Simulation summary

A neutral Ge vacancy (VGe) in a sheet of SnGeC2 (supercell of 32 atoms) was studied in PBEsol, where its maximum local spin moment equals 0.334 μ_B.

Within rVV10, a 2D form of manganese phosphorus trisulfide in C2/m, #12 (2L) (remark: not the ground state) is found to have a maximum local spin moment of 4.261 μ_B.

the (100) perovskite yttrium chromite surface (d_slab = 5.5 Å) was studied in PBEsol (remark: not the ground state), where its maximum local spin moment equals 2.191 μ_B.

A neutral N vacancy (VN) (5-fold site) in Ca3BN3 in P4/mmm, #123 (supercell of 28 atoms) was studied in PBE, where its maximum local spin moment equals 0.078 μ_B.

Within LDA+U, Ba2CoMnO5 in P4/mmm, #123 is found to have a maximum local spin moment of 3.942 μ_B.

Within PBE, N at the O position (NO) (site 6 of 8) in Hf2ZrTiO8 in Pmm2, #25 (12.5% N substitution) (remark: doubtful) is found to have a maximum local spin moment of 0.500 μ_B.

Experiment gives BaMn2Sb2 (I4/mmm) an ordered moment of 3.83 μB (tetragonal ThCr2Si2-type, single crystal, for Mn, 6 K, single-crystal neutron diffraction). BaMn2Sb2 in I4/mmm, #139 was studied in PBEsol, where its maximum local spin moment equals 3.489 μ_B.

The (010) surface of RuMnO4 in Cmmm (12.8 Å film) was studied in PBE (remark: doubtful), where its maximum local spin moment equals 3.003 μ_B.

Within PBEsol, a neutral Hf vacancy (VHf) in hafnium titanate in Pc, #7 (supercell of 24 atoms) is found to have a maximum local spin moment of 0.517 μ_B.

Within PBE, the (11-20) surface of 2H-BaMnO3 in P63/mmc (11.5 Å film) (remark: not the ground state) is found to have a maximum local spin moment of 2.359 μ_B.

In the lab, FeCl3 (R-3) shows an ordered moment of 4.3 μB (for Fe, 4.2 K, neutron diffraction). BiI3-type iron(III) chloride was studied in LDA (remark: not the ground state), where its maximum local spin moment equals 3.796 μ_B.

Within HSE06+D3(BJ), a neutral In vacancy (VIn) in ZB indium(III) arsenide (supercell of 32 atoms) is found to have a maximum local spin moment of 0.220 μ_B.

Within PBE, a neutral Ge vacancy (VGe) in β-germanium(IV) nitride in P63/m, #176 (supercell of 42 atoms) (remark: doubtful) is found to have a maximum local spin moment of 0.630 μ_B.

Within optB88-vdW, VW2NbS8 in Pmm2, #25 (remark: doubtful) is found to have a maximum local spin moment of 0.000 μ_B.

Hf2TiVO8 in Cm, #8 was studied in MS2, where its maximum local spin moment equals 0.951 μ_B.

Within PBE, Zn at the Al position (ZnAl) in In2GaAlO6 in R3, #146 (1 out of 4) is found to have a maximum local spin moment of 0.074 μ_B.

A 2D form of MgCuClBr3 in Cm, #8 (1-layer slab) was studied in PBE+D3(BJ), where its maximum local spin moment equals 0.420 μ_B, its DOS within ~0.2 eV of E_F equals 0.389 states/eV per atom and its spin polarization around the Fermi energy equals -42.12 %.

Experimentally, GeCrTe3 (R-3) has an ordered moment of 3 μB (layered van der Waals crystal, ferromagnetic, single crystal, for Cr, 10 K, magnetization). GeCrTe3 in R-3, #148 was studied in r²SCAN, where its maximum local spin moment equals 3.300 μ_B.

Within rSCAN, Bi at the Sn position (BiSn) in Sn2GeSiO8 in C2/m, #12 (1 out of 6) is found to have a maximum local spin moment of 0.167 μ_B.

Within r²SCAN, N at the O position (NO) (site 4 of 4) in BST50 in P4mm, #99 (16.7% N substitution) (remark: doubtful) is found to have a maximum local spin moment of 0.553 μ_B.

VMo3Co4Si4 in P-43m, #215 was studied in AM05, where its maximum local spin moment equals 0.491 μ_B.

Measurements on FeCo (Pm-3m) find an ordered moment of 3 μB (B2, for Fe, ordered alloy, approximate value, polarised neutron diffraction). Within PW91, FeCo in Pm-3m, #221 is found to have a maximum local spin moment of 2.715 μ_B.

Within r²SCAN, calcite-type cobalt(II) carbonate is found to have a maximum local spin moment of 2.599 μ_B.

Within PBE, the (100) lithium manganese arsenate surface in I-4, #82 (d_slab = 12.4 Å) is found to have a maximum local spin moment of 4.422 μ_B.